DFT results

Task: estimate the HSEsol result for rutile MnF2 in P42/mnm (remark: in its own antiferromagnetic order).
Answer: net magnetic moment 0.00 μB per atom

Q: What does HLE17 give for Cs4Ge(P2Se6)2 in Pca2_1 (geometry optimized at the r²SCAN+rVV10 level)?
A: The calculated band gap is 1.39 eV.
When Cs4Ge(P2Se6)2 (orthorhombic) is measured, the band gap is 2.0 eV.

Task: estimate the PET-OMat (a learned potential that was trained on PBE), at its own relaxed structure and not DFT's result for IrGe in Pnma.
Answer: formation energy -0.32 eV per atom
Measurements on it find a formation enthalpy of -66.2 kJ/mol (by direct synthesis calorimetry).

Q: What does vdW-DF2 give for CsCl-type TlBr in Pm-3m?
A: The formation energy is -0.97 eV per atom.
Experiment gives TlBr (Pm-3m) a formation enthalpy of -172 kJ/mol (298 K).

Q: What does PBE+D3 give for copper sulphate in Pnma?
A: The volume is 11.6 Å³ per atom.
Experiment gives it a volume of 11.27 Å³/atom (100 K, diffraction).

Q: What does HSEsol give for EuZn2P2 in P-3m1?
A: The net magnetic moment is 1.40 μB per atom.
When it is measured, the saturation moment per atom is 1.4 μB (trigonal anti-La2O3 (CaAl2Si2) type, single crystal, in a saturating field, magnetisation versus field).

Task: estimate the B3LYP result for SrIn2O4 in Pnma.
Answer: formation energy -2.10 eV per atom

Q: What does BLYP give for Ni3(BO3)2 in Pnnm?
A: The formation energy is -1.54 eV per atom.

Task: estimate the r2SCAN+rVV10 result for CuNb3O8 in P21/c.
Answer: volume 11.4 Å³ per atom
In experiments on it, the volume is 11.67 Å³/atom (diffraction).

Q: What does SCAN give for KTaO3 in Pm-3m?
A: The volume is 12.6 Å³ per atom.
Experimentally, it has a volume of 12.69 Å³/atom (298 K, diffraction).

Q: What does revPBE+D3 give for infinite-layer LaNiO2?
A: The elastic constant C33 is 243 GPa, the elastic constant C44 is 45.2 GPa and the elastic constant C66 is 78.0 GPa.

Task: estimate the r²SCAN result for 2H-tin(IV) sulfide.
Answer: isotropic shear modulus 17.1 GPa, isotropic Young's modulus 41.9 GPa, isotropic Poisson's ratio 0.222, elastic constant C11 126 GPa, elastic constant C12 32.2 GPa and elastic constant C13 4.7 GPa

Q: What does AM05 give for CsCl-type LuPd?
A: The formation energy is -0.88 eV per atom.

Task: estimate the HSE result for SrIn2As2 in P63/mmc.
Answer: volume 28.5 Å³ per atom

Q: What does LAK give for CdI2-type cobalt dibromide?
A: The spin moment of Co is 2.63 μB.
In the lab, CoBr2 (P-3m1) shows an ordered moment of 2.8 μB (for Co, neutron diffraction).

Task: estimate the CAM-B3LYP result for monoclinic copper germanium sulphide (single point on the r2SCAN geometry).
Answer: calculated band gap 3.79 eV
In the lab, it shows a band gap of 1.59 eV (exciton photoluminescence).